crystal	symmetry	functional	cell volume per atom [A^3/atom]	observed
α-SnS	Pnma	HSE	25.1	volume 24.19 Å³/atom (diffraction)